DFT results

Calculations on ordered Sc0.25Ga0.75N [#221] ((110) biaxial strain, ε = +1%) with GFN1-xTB (tight binding) yield a lowest zone-center optical phonon frequency (negative if imaginary) of 98.35 1/cm.

Measurements on HfS0.5Se1.5 (alloy, P-3m1) find a band gap of 1.35 eV (300 K, optical absorption edge). Calculations on ordered HfS0.5Se1.5 [#156] with GW (G0W0 from PBEsol) yield a calculated smallest direct gap of 2.059 eV.